First-principles data

Task: estimate the PBE0 result for Ni3V2O8 in Cmce.
Answer: theoretical band gap 4.82 eV
In experiments on it, the band gap is 2.29 eV (Kagome staircase, single crystal, 300 K, optical absorption).

Task: estimate the hybrid DFT (HSE06) result for YIG (Y₃Fe₅O₁₂) (r2SCAN+U relaxed structure).
Answer: theoretical band gap 3.24 eV
Experiment gives it a band gap of 2.8 eV.